Crystal & Symmetry & Case & Functional & Remark & Result & lab value \\
\hline
Sn3SrBa4O12 & Im-3m, cubic & Sr_Ba⁰, 40-atom cell, from the pure elements & r2SCAN+SOC & doubtful: it includes the strain energy of another functional's geometry & E_form 0.43 eV & - \\
NbTaHf & I4mm, tetragonal & (1 0 0) facet, 8.4 Å film & HSE06 & doubtful: it includes the strain energy of another functional's geometry & γ_surf 2.12 J m⁻² & - \\
Ti2GeN & R-3m, rhombohedral & - & r²SCAN & - & DOS near EF (about ±0.2 eV) 0.613 states/eV per atom; Fermi velocity averaged over the Fermi surface 4.161 10⁵ m/s & - \\
manganous sulfide & Cmc2_1, orthorhombic & Sb_S, 1 in 16 & HSE06 & doubtful: it includes the strain energy of another functional's geometry & energy of substitution 6.36 eV & - \\
Hg2MgTe3 & Imm2, orthorhombic & (0 1 0) facet, 6.9 Å film & PBEsol+D3(BJ) & - & calculated Eg^dir 1.323 eV & - \\
L21 AlCo2Ta & - & (1 1 0) facet, 4.2 Å film & GGA-PBEsol & - & work function 4.53 eV & - \\
BaYCuTe3 & Cmcm & Sb substituting for Te (6-fold site), 1 in 18 & GGA-PBEsol & doubtful & energy of substitution 1.61 eV & - \\
Rh3Mg2Si & Cmmm, orthorhombic & - & r2SCAN+SOC & - & cell volume per atom 13.8 Å³/atom & - \\
iron(III) oxide bromide & P2/c, monoclinic & Br_i⁰, 24-atom cell & HSE06 & - & largest local magnetic moment (spin contribution) 4.013 μB & - \\
BaSiTe3 & P-1, triclinic & - & MS0 & - & CBM effective mass 0.77 mₑ & - \\
chalcopyrite CGSe & I-42d, tetragonal & Ta_Cu, 1 in 8 & r²SCAN & - & lattice parameter a 5.653 Å; c 11.23 Å; average distance from the dopant site to its 4 nearest neighbors 2.461 Å; change in average atomic volume 2.823 % & - \\
Ru2O5 & C2/c, monoclinic & P_O (site 2 of 3), 1 in 20 & r²SCAN & - & energy of substitution -0.38 eV & - \\
In6AlAs2Sb5 & Cm & neutral In vacancy (site 3 of 6), 42-atom cell & r²SCAN & - & mean outward NN displacement Δr around the defect -0.448 Å; displacement d_max of the most displaced host atom 0.469 Å & - \\
InCu3BaS4 & Ama2, orthorhombic & Zn_In, 1 in 4 & AM05 & - & calculated widest gap in the density of states around EF 1.145 eV; calculated energy gap between occupied and unoccupied states 0.000 eV & undoped InCu3BaS4 (Ama2): band gap 2.02 eV (UV-vis diffuse reflectance) \\
Zn4CdSeTe4 & Cm, monoclinic & V_Te⁰ (site 4 of 4), 30-atom cell, from the pure elements & PBEsol+D3(BJ) & doubtful: it includes the strain energy of another functional's geometry & E_form 3.67 eV & - \\
orthorhombic PtSi & Pnma & Li substituting for Pt, 1 in 16 & r2SCAN+SOC & doubtful: it includes the strain energy of another functional's geometry & energy of substitution 0.94 eV & - \\
ErPt & Pnma & (010) surface, 4.4 Å film & GGA-PBEsol & - & calculated energy gap 0.00 eV & - \\
Ca2SrN2 & P-3m1, trigonal & (11-20) facet, 7.9 Å film & GGA-PBEsol & - & CBM depth below vacuum 2.06 eV & - \\
CoHfSi & P4/nmm, tetragonal & (1 0 0) facet, 7.4 Å film & PBEsol+DMFT & - & calculated energy gap 0.00 eV & - \\
VTaGe & Pnma, orthorhombic & Zr_V, 25% Zr & r2SCAN+SOC & - & DOS near EF (about ±0.4 eV) 0.372 states/eV per atom & - \\
In3Al3PAs5 & P1 & N substituting for P, 1 in 4 & GGA-PBEsol & - & energy of substitution 0.63 eV & - \\
Fe7Co2 & P-3m1 & (10-10) surface, 10.3 Å film & HSE06 & doubtful: it includes the strain energy of another functional's geometry & γ_surf 2.41 J m⁻² & - \\
MnCoPd3Ni3 & P4mm & - & GGA-PBEsol & - & DOS near EF (about ±0.4 eV) 1.171 states/eV per atom; degree of spin polarisation around EF -46.69 %; largest local magnetic moment (spin contribution) 3.480 μB & - \\
TiMoS2Te2 & P-6m2 & - & HSE06 & - & DOS near EF (about ±0.4 eV) 0.357 states/eV per atom & - \\